Computed values

delafossite CuInO2 [R-3m], S substituting for O, 1 in 14 | hybrid DFT (HSE06) | calculated widest gap near the Fermi level 1.746 eV | calculated gap between filled and empty levels 1.746 eV
orthorhombic PtNa$_{2}$Te$_{2}$ [Cmc2$_{1}$] | hybrid DFT (HSE06) | calculated widest gap near the Fermi level 1.427 eV | calculated gap between filled and empty levels 1.427 eV
monoclinic ordered In$_{0.5}$Ga$_{0.5}$N [Cm], substitutional As on the N site (As$_\text{N}$) (site 8 of 8), 1 out of 16 | hybrid DFT (HSE06) | calculated widest gap near the Fermi level 0.722 eV | calculated gap between filled and empty levels 0.722 eV [experimental value: In0.5Ga0.5N (alloy, wurtzite, P63mc): band gap = 1.75 eV (film, 295 K, optical absorption)]
Ba2GeAs2 [P21/c] | DD-PBE0 | calculated widest gap near the Fermi level 0.897 eV | calculated gap between filled and empty levels 0.897 eV
rhombohedral FeTlF$_{6}$ [R$\bar{3}$], neutral Li at an interstitial site (Li$_\text{i}$), 32-atom simulation cell | PBE0 (remark: doubtful: the moment doesn't fit the electron count, so bands are partly filled on this k-mesh) | calculated widest gap near the Fermi level 3.754 eV | calculated gap between filled and empty levels 0.000 eV | net spin moment of the cell 19.25 μB | largest spin moment on one atom 4.301 μB
monoclinic AlGaMgO$_{4}$ [C2/m] | EV93 | calculated widest gap near the Fermi level 4.141 eV | calculated gap between filled and empty levels 4.141 eV
orthorhombic MgTe$_{2}$ [Pnnm], substitutional Sb on the Te site (Sb$_\text{Te}$), 1 out of 32 | DFT (r2SCAN) | calculated widest gap near the Fermi level 0.740 eV | calculated gap between filled and empty levels 0.000 eV
monoclinic TaBiBa$_{2}$O$_{6}$, substitutional Nb on the Bi site (Nb$_\text{Bi}$), 1 out of 4 | PBE0 (remark: doubtful) | calculated widest gap near the Fermi level 2.010 eV [experimental value: TaBiBa2O6 (R-3): band gap = 3.2 eV (film, 40 nm, optical absorption)]
Ag2TeS [P1], Zn substituting for Ag (site 3 of 4), 1 in 16 | hybrid DFT (HSE06) (remark: doubtful: it relaxed to a cell whose proportions differ from the given one's by over 8%) | calculated widest gap near the Fermi level 0.356 eV | calculated gap between filled and empty levels 0.000 eV
Mg2VI6 [P-31m] | HSE06+D3(BJ) | calculated widest gap near the Fermi level 3.847 eV | calculated gap between filled and empty levels 3.847 eV | largest spin moment on one atom 2.805 μB
monoclinic Zn$_{3}$K$_{2}$O$_{4}$ [C2/c], neutral O vacancy (V$_\text{O}$) (site 1 of 2), 36-atom simulation cell | r2SCAN+rVV10 | calculated widest gap near the Fermi level 2.027 eV | calculated gap between filled and empty levels 2.027 eV
trigonal CaBa$_{2}$S$_{3}$ [P$\bar{3}$m1], substitutional Sb on the S site (Sb$_\text{S}$) (next to 3 Ba and 3 Ca), 1 out of 12 | mBJ | calculated widest gap near the Fermi level 1.011 eV | calculated gap between filled and empty levels 0.913 eV
AuNbS3 [P21/m], Sn substituting for Nb, 1 in 6 | HSE06+D3(BJ) | calculated widest gap near the Fermi level 0.483 eV | calculated gap between filled and empty levels 0.000 eV
orthorhombic CdPb$_{5}$S$_{3}$Se$_{3}$ [Pmm2], neutral Li at an interstitial site (Li$_\text{i}$), 24-atom simulation cell | DFT (r2SCAN) | calculated widest gap near the Fermi level 0.578 eV | calculated gap between filled and empty levels 0.000 eV
CsCdBr3 [P63/mmc], Zn substituting for Cd, 1 in 12 | PBEsol+D3 | calculated widest gap near the Fermi level 3.023 eV | calculated gap between filled and empty levels 3.023 eV [experimental value: undoped CsCdBr3 (P63/mmc): optical gap = 4.1 eV (experimental value quoted from earlier work)]
rhombohedral GeSi$_{13}$ [R3] | PBEsol0 | calculated widest gap near the Fermi level 1.668 eV | calculated gap between filled and empty levels 1.668 eV
tetragonal WV$_{2}$HfO$_{10}$ [P4], neutral O vacancy (Vac$_\text{O}$) (next to 1 V), 28-atom simulation cell | DFT (r2SCAN) (remark: doubtful) | calculated widest gap near the Fermi level 1.170 eV
orthorhombic ordered Mg$_{0.375}$Zn$_{0.625}$O [Fmm2], substitutional Au on the Mg site (Au$_\text{Mg}$) (site 2 of 2), 1 out of 6 | r2SCAN+D3(BJ)-ATM | calculated widest gap near the Fermi level 0.459 eV | calculated gap between filled and empty levels 0.459 eV
orthorhombic MnRbFrF$_{5}$ [Pmmm], substitutional Fe on the Mn site (Fe$_\text{Mn}$), 1 out of 4 | DFT (r2SCAN) | calculated widest gap near the Fermi level 1.366 eV | calculated gap between filled and empty levels 1.366 eV
BaZnO2 [Pnma], N substituting for O (3-fold site), 1 in 16 | DFT-PBEsol | calculated widest gap near the Fermi level 1.825 eV | calculated gap between filled and empty levels 0.282 eV
Sc2GaAlN4 [I-4], neutral N interstitial, 32-atom cell | HISS (remark: doubtful) | calculated widest gap near the Fermi level 2.297 eV
monoclinic NiMnSc$_{2}$O$_{6}$ [P2$_{1}$/c], neutral Ni vacancy (V$_\text{Ni}$), 40-atom simulation cell | DFT (r2SCAN) (remark: not the ground state) | calculated widest gap near the Fermi level 0.441 eV | calculated gap between filled and empty levels 0.000 eV
orthorhombic K$_{2}$SiP$_{2}$ [Ibam] | vdW-DF-cx | calculated widest gap near the Fermi level 1.238 eV | calculated gap between filled and empty levels 1.238 eV
SrBi2ZrO6 [R3], Sb substituting for Bi (site 2 of 2), 1 in 8 | HISS | calculated widest gap near the Fermi level 4.633 eV | calculated gap between filled and empty levels 4.633 eV
monoclinic In$_{2}$ScYN$_{4}$ [P2/m] | hybrid DFT (HSE06) | calculated widest gap near the Fermi level 2.933 eV | calculated gap between filled and empty levels 2.933 eV
orthorhombic Al$_{2}$Ga$_{3}$In$_{2}$Sb$_{7}$ [Imm2], neutral Al antisite on the Sb site (Al$_\text{Sb}$) (site 5 of 7), 28-atom simulation cell | hybrid DFT (HSE06) (remark: doubtful: the moment doesn't fit the electron count, so bands are partly filled on this k-mesh) | calculated widest gap near the Fermi level 0.357 eV | calculated gap between filled and empty levels 0.000 eV | net spin moment of the cell 0.750 μB | largest spin moment on one atom 0.137 μB
NaLiSn2Br6 [R3], Pb substituting for Sn (site 1 of 2), 1 in 6 | RS-DDH | calculated widest gap near the Fermi level 4.166 eV | calculated gap between filled and empty levels 4.166 eV
orthorhombic ZnCuCsSe$_{2}$ [Cmme], neutral Zn vacancy (V$_\text{Zn}$), 30-atom simulation cell | DFT-PBEsol | calculated widest gap near the Fermi level 1.641 eV | calculated gap between filled and empty levels 0.000 eV
triclinic SnMnCs$_{2}$Te$_{4}$ [P$\bar{1}$] | hybrid DFT (HSE06) | calculated widest gap near the Fermi level 1.656 eV | calculated gap between filled and empty levels 1.656 eV | largest spin moment on one atom 4.601 μB
chalcopyrite GaCuTe$_{2}$, substitutional Ag on the Cu site (Ag$_\text{Cu}$), 1 out of 10 | DFT-PBEsol | calculated widest gap near the Fermi level 0.322 eV | calculated gap between filled and empty levels 0.322 eV [experimental value: undoped GaCuTe2 (I-42d): band gap = 1.2 eV]
trigonal MoW$_{2}$S$_{5}$Te [P3m1] | GFN1-xTB (tight binding) (remark: doubtful: it relaxed to a cell whose proportions differ from the given one's by over 8%) | calculated widest gap near the Fermi level 0.837 eV | calculated gap between filled and empty levels 0.837 eV
monoclinic wolframite NbScO$_{4}$, substitutional Au on the Sc site (Au$_\text{Sc}$), 1 out of 4 | hybrid DFT (HSE06) | calculated widest gap near the Fermi level 1.618 eV | calculated gap between filled and empty levels 1.618 eV | net spin moment of the cell 2 μB | largest spin moment on one atom 0.984 μB [experimental value: undoped NbScO4 (monoclinic wolframite-type, P2/c): band gap = 4.8 eV (powder, UV-vis diffuse reflectance)]